Simulation summary

formula, space group, theory, average volume per atom [Å^3/atom], observed
tetragonal Cu4O3 (copper oxide), I41/amd, r2SCAN+U, 12, volume 12.09 Å³/atom (diffraction)
tetragonal intermetallic CoGa3, P42/mnm, AM05, 15, volume 15.64 Å³/atom (diffraction)